{"formula": "SiSe₂", "sg": "P2₁/c, #14", "xc": "r2SCAN+rVV10", "rate of change of the band gap with pressure [meV/GPa]": -134, "computed hydrostatic deformation potential of the gap (dE_g/dlnV) [eV]": 2.12, "computed V(∂Eg^dir/∂V) [eV]": 2.06, "hydrostatic bulk modulus [GPa]": 15.9}
{"formula": "TiO(IO₃)₂", "sg": "Cmc2₁, #36", "xc": "r2SCAN+rVV10", "rate of change of the band gap with pressure [meV/GPa]": -73.4, "computed hydrostatic deformation potential of the gap (dE_g/dlnV) [eV]": 2.82, "computed V(∂Eg^dir/∂V) [eV]": 1.72, "hydrostatic bulk modulus [GPa]": 38.4}
{"formula": "TlScP2S7", "sg": "C2", "xc": "r2SCAN+rVV10", "rate of change of the band gap with pressure [meV/GPa]": -50.1, "computed hydrostatic deformation potential of the gap (dE_g/dlnV) [eV]": 1.23, "computed V(∂Eg^dir/∂V) [eV]": 0.84, "hydrostatic bulk modulus [GPa]": 24.6}
{"formula": "K₅H₃S₅O₁₄", "sg": "C2/m, #12", "xc": "r2SCAN meta-GGA", "rate of change of the band gap with pressure [meV/GPa]": 84.5, "computed hydrostatic deformation potential of the gap (dE_g/dlnV) [eV]": -1.73, "computed V(∂Eg^dir/∂V) [eV]": -1.80, "hydrostatic bulk modulus [GPa]": 20.5}
{"formula": "Ba₈Mn₈O₂₃", "sg": "Amm2, #38", "xc": "r2SCAN+U", "rate of change of the band gap with pressure [meV/GPa]": 9.4, "computed hydrostatic deformation potential of the gap (dE_g/dlnV) [eV]": -0.93, "volume dependence of the magnetic moment, ∂ln m/∂ln V": 0.31, "hydrostatic bulk modulus [GPa]": 99.1}
{"formula": "BaSrMgSi₂O₇", "sg": "P2₁, #4", "xc": "r2SCAN meta-GGA", "rate of change of the band gap with pressure [meV/GPa]": 57.2, "computed hydrostatic deformation potential of the gap (dE_g/dlnV) [eV]": -5.25, "computed V(∂Eg^dir/∂V) [eV]": -5.09, "hydrostatic bulk modulus [GPa]": 91.8}
{"formula": "TbMoB₄", "sg": "Pbam, #55", "xc": "r2SCAN meta-GGA", "remark": "4f levels left out", "rate of change of the band gap with pressure [meV/GPa]": -4.9, "computed hydrostatic deformation potential of the gap (dE_g/dlnV) [eV]": 1.08, "computed V(∂Eg^dir/∂V) [eV]": 0.62, "hydrostatic bulk modulus [GPa]": 222}
{"formula": "Ca₆Sb₃As", "sg": "P2₁/c, #14", "xc": "r2SCAN+rVV10", "rate of change of the band gap with pressure [meV/GPa]": -38.4, "computed hydrostatic deformation potential of the gap (dE_g/dlnV) [eV]": 1.31, "computed V(∂Eg^dir/∂V) [eV]": 1.31, "hydrostatic bulk modulus [GPa]": 34.0}
{"formula": "Tm₂O₂S", "sg": "P-3m1, #164", "xc": "r2SCAN meta-GGA", "remark": "4f levels left out", "rate of change of the band gap with pressure [meV/GPa]": 16.9, "computed hydrostatic deformation potential of the gap (dE_g/dlnV) [eV]": -2.35, "computed V(∂Eg^dir/∂V) [eV]": -3.45, "hydrostatic bulk modulus [GPa]": 139}
{"formula": "CaSnN₂", "sg": "I-42d, #122", "xc": "r2SCAN meta-GGA", "rate of change of the band gap with pressure [meV/GPa]": 10.3, "computed hydrostatic deformation potential of the gap (dE_g/dlnV) [eV]": -0.71, "computed V(∂Eg^dir/∂V) [eV]": -0.71, "hydrostatic bulk modulus [GPa]": 69.4}
{"formula": "SrSO₄", "sg": "Cmcm, #63", "xc": "r2SCAN meta-GGA", "rate of change of the band gap with pressure [meV/GPa]": 88.3, "computed hydrostatic deformation potential of the gap (dE_g/dlnV) [eV]": -5.06, "computed V(∂Eg^dir/∂V) [eV]": -5.25, "hydrostatic bulk modulus [GPa]": 57.3, "lab value": "SrSO4 (Pnma): bulk modulus = 61 GPa (synchrotron powder XRD in a diamond anvil cell)"}
{"formula": "Mg₃MnSe₄", "sg": "P-43m, #215", "xc": "r2SCAN+rVV10", "rate of change of the band gap with pressure [meV/GPa]": 59.8, "computed hydrostatic deformation potential of the gap (dE_g/dlnV) [eV]": -3.11, "computed V(∂Eg^dir/∂V) [eV]": -3.22, "volume dependence of the magnetic moment, ∂ln m/∂ln V": 0.03, "hydrostatic bulk modulus [GPa]": 52.0}
{"formula": "YWN₃", "sg": "Cmcm, #63", "xc": "r2SCAN meta-GGA", "rate of change of the band gap with pressure [meV/GPa]": -8.1, "computed hydrostatic deformation potential of the gap (dE_g/dlnV) [eV]": 1.23, "computed V(∂Eg^dir/∂V) [eV]": 2.46, "hydrostatic bulk modulus [GPa]": 152}
{"formula": "KNaBe₂F₆", "sg": "C2/c, #15", "xc": "r2SCAN meta-GGA", "rate of change of the band gap with pressure [meV/GPa]": 127, "computed hydrostatic deformation potential of the gap (dE_g/dlnV) [eV]": -5.68, "computed V(∂Eg^dir/∂V) [eV]": -5.52, "hydrostatic bulk modulus [GPa]": 44.6}
{"formula": "KF", "sg": "Pm-3m, #221", "xc": "r2SCAN meta-GGA", "rate of change of the band gap with pressure [meV/GPa]": 191, "computed hydrostatic deformation potential of the gap (dE_g/dlnV) [eV]": -8.15, "computed V(∂Eg^dir/∂V) [eV]": -7.88, "hydrostatic bulk modulus [GPa]": 42.6, "lab value": "bulk modulus = 37 GPa (B2, high-pressure phase, extrapolated to zero pressure, static compression)"}
{"formula": "MnSnO3", "sg": "R3c", "xc": "r2SCAN+U", "rate of change of the band gap with pressure [meV/GPa]": 25.2, "computed hydrostatic deformation potential of the gap (dE_g/dlnV) [eV]": -4.49, "computed V(∂Eg^dir/∂V) [eV]": -4.55, "volume dependence of the magnetic moment, ∂ln m/∂ln V": 0.08, "hydrostatic bulk modulus [GPa]": 178, "lab value": "MnSnO3 (perovskite, Pnma): bulk modulus = 196 GPa (powder, isothermal, high-pressure phase, extrapolated to zero pressure, K' assumed 4, diamond anvil cell XRD)"}
{"formula": "YAuSe₂", "sg": "P-42₁m, #113", "xc": "r2SCAN meta-GGA", "rate of change of the band gap with pressure [meV/GPa]": 3.4, "computed hydrostatic deformation potential of the gap (dE_g/dlnV) [eV]": -0.21, "computed V(∂Eg^dir/∂V) [eV]": 0.33, "hydrostatic bulk modulus [GPa]": 61.9}
{"formula": "Ag₂F₃", "sg": "C2/c, #15", "xc": "r2SCAN meta-GGA", "rate of change of the band gap with pressure [meV/GPa]": -48.2, "computed hydrostatic deformation potential of the gap (dE_g/dlnV) [eV]": 1.98, "computed V(∂Eg^dir/∂V) [eV]": 1.06, "volume dependence of the magnetic moment, ∂ln m/∂ln V": -0.23, "hydrostatic bulk modulus [GPa]": 41.0}
{"formula": "Tl₆SeS₂", "sg": "P31m, #157", "xc": "r2SCAN+rVV10", "rate of change of the band gap with pressure [meV/GPa]": -11.9, "computed hydrostatic deformation potential of the gap (dE_g/dlnV) [eV]": 0.27, "computed V(∂Eg^dir/∂V) [eV]": 0.96, "hydrostatic bulk modulus [GPa]": 22.5}
{"formula": "C₁₁H₁₆N₂O₆Zn", "sg": "P1, #1", "xc": "r2SCAN+rVV10", "rate of change of the band gap with pressure [meV/GPa]": -109, "computed hydrostatic deformation potential of the gap (dE_g/dlnV) [eV]": 2.30, "computed V(∂Eg^dir/∂V) [eV]": 2.06, "hydrostatic bulk modulus [GPa]": 21.1}
{"formula": "MgIn2IrO6", "sg": "R3", "xc": "r2SCAN meta-GGA", "rate of change of the band gap with pressure [meV/GPa]": -7.9, "computed hydrostatic deformation potential of the gap (dE_g/dlnV) [eV]": 1.28, "computed V(∂Eg^dir/∂V) [eV]": 1.01, "volume dependence of the magnetic moment, ∂ln m/∂ln V": 0.18, "hydrostatic bulk modulus [GPa]": 162}
{"formula": "Ca₂MgTeO₆", "sg": "C2/m, #12", "xc": "r2SCAN meta-GGA", "rate of change of the band gap with pressure [meV/GPa]": 61.7, "computed hydrostatic deformation potential of the gap (dE_g/dlnV) [eV]": -8.51, "computed V(∂Eg^dir/∂V) [eV]": -8.17, "hydrostatic bulk modulus [GPa]": 138}
{"formula": "SrMn(PO₄)₂", "sg": "C2/m, #12", "xc": "r2SCAN+U", "rate of change of the band gap with pressure [meV/GPa]": 48.6, "computed hydrostatic deformation potential of the gap (dE_g/dlnV) [eV]": -3.55, "computed V(∂Eg^dir/∂V) [eV]": -3.51, "volume dependence of the magnetic moment, ∂ln m/∂ln V": 0.23, "hydrostatic bulk modulus [GPa]": 73.0}
{"formula": "Ca₆Ge₂O", "sg": "P2₁/c, #14", "xc": "r2SCAN meta-GGA", "rate of change of the band gap with pressure [meV/GPa]": -2.5, "computed hydrostatic deformation potential of the gap (dE_g/dlnV) [eV]": 0.09, "computed V(∂Eg^dir/∂V) [eV]": -3.81, "hydrostatic bulk modulus [GPa]": 34.2}